At the r2SCAN meta-GGA level, MnFe4Co4Ni in P4mm (-1.5% uniaxial strain along [110]) shows a net magnetic moment of 2.10 μB/atom.

Measurements on SrFeO3 (Pm-3m) find a saturation moment per atom of 0.7 μB (in a saturating field, 4 K, pulsed-field magnetization along [111]). At the HSE06 hybrid DFT level, cubic perovskite SrFeO3 in Pm-3m (spins up-up-down) shows a net magnetic moment of 0.27 μB/atom.

At the DFT (PBEsol) level, CoPt7 in Fm-3m (-1% biaxial strain in the (001) plane) (remark: doubtful) shows a net magnetic moment of 0.48 μB/atom.

According to r2SCAN meta-GGA, NiCo₆Ge in P6̄m2 (-1.5% biaxial strain in the (0001) plane) has a net magnetic moment of 1.34 μB/atom.

According to DFT (PBEsol), Fe5Cd in Cmmm (on the lattice of Fe5Zn) has a net magnetic moment of 1.82 μB/atom.

At the MS1 level, BaAg₂MnS₄ in I222 shows a net magnetic moment of 0.40 μB/atom.

At the DFT-LDA level, NbMnAs in P-62m (remark: not the ground state; doubtful: it relaxed to a cell whose proportions differ from the given one's by over 8%) shows a net magnetic moment of 0.14 μB/atom.

At the r2SCAN+rVV10 level, TiTaO₄ in P2/c shows a net magnetic moment of 0.17 μB/atom.

According to BEEF-vdW, BaCaMn₄As₄ in Pm has a net magnetic moment of 0.01 μB/atom.

At the r2SCAN+rVV10 level, MnRh₂Al₄ in P4/mmm shows a net magnetic moment of 0.00 μB/atom.

According to r2SCAN meta-GGA, Cr3Au5 in Cmmm (at 2 GPa) (remark: not the ground state) has a net magnetic moment of 1.59 μB/atom.

According to HISS, Cu₂Fe₅Pd in Imm2 has a net magnetic moment of 1.98 μB/atom.

At the DFT (PBEsol) level, Co₅Ni in Cmmm (+1.6% uniaxial strain along [100]) shows a net magnetic moment of 1.46 μB/atom.

According to SOGGA, SrCa₅Ir₂O₁₂ in P1 has a net magnetic moment of 0.30 μB/atom.

At the DFT (PBEsol) level, CuZn₅O₆ in P3m1 (remark: doubtful: the cell isn't fully relaxed) shows a net magnetic moment of 0.04 μB/atom.

At the DFT-LDA level, MnFe₃Te₄ in P4̄2m shows a net magnetic moment of 0.01 μB/atom.

At the HSE12s level, Pb2RuTaO6 in P4/mmm shows a net magnetic moment of 0.10 μB/atom.

At the revTPSS level, MoRuFe₂ in P4/mmm (remark: not the ground state) shows a net magnetic moment of 0.52 μB/atom.

At the r2SCAN meta-GGA level, Fe₃Cu in Fm3̄m shows a net magnetic moment of 1.99 μB/atom.

At the r2SCAN meta-GGA level, LaMnTiSn2 in I-4m2 (remark: doubtful) shows a net magnetic moment of 0.43 μB/atom.

According to DFT (PBEsol), Y₂CoNi₄Si₃ in P4̄m2 (+2% uniaxial strain along [100]) has a net magnetic moment of 0.21 μB/atom.

At the MS2 level, NbCo₃Si₂ in P4/mmm (on the lattice of NbCo3Ge2) shows a net magnetic moment of 0.29 μB/atom.

At the SCAN level, TiCu₃ in Pm3̄m (remark: doubtful: the cell isn't fully relaxed) shows a net magnetic moment of 0.41 μB/atom.

At the optB88-vdW level, rhombohedral vanadium sesquioxide (+2.25% shear strain between [0001] and [11-20]) shows a net magnetic moment of 0.77 μB/atom.

At the SCAN+rVV10 level, BaLaFeTaO₆ in I4̄ shows a net magnetic moment of 0.40 μB/atom.

At the r2SCAN meta-GGA level, Ni₃Pt₄Cu in P4/mmm shows a net magnetic moment of 0.52 μB/atom.

At the HSE06 hybrid DFT level, ZrMnPd₆ in P4/mmm shows a net magnetic moment of 0.59 μB/atom.

At the vdW-DF-cx level, Ru₆CoNi₃ in P4mm (remark: doubtful) shows a net magnetic moment of 0.09 μB/atom.

At the r2SCAN meta-GGA level, CdZnCr3O8 in P63mc shows a net magnetic moment of 0.46 μB/atom.

According to HSE06 hybrid DFT, BaCrS₂ in P4/nmm (-1.5% biaxial strain in the (001) plane) has a net magnetic moment of 1.00 μB/atom.

According to vdW-DF-cx, TaMnSe₅ in P2₁/m (spins ferromagnetic) has a net magnetic moment of 0.52 μB/atom.

At the WC level, MoFeGa in Imm2 (spins up-up-down) shows a net magnetic moment of 0.00 μB/atom.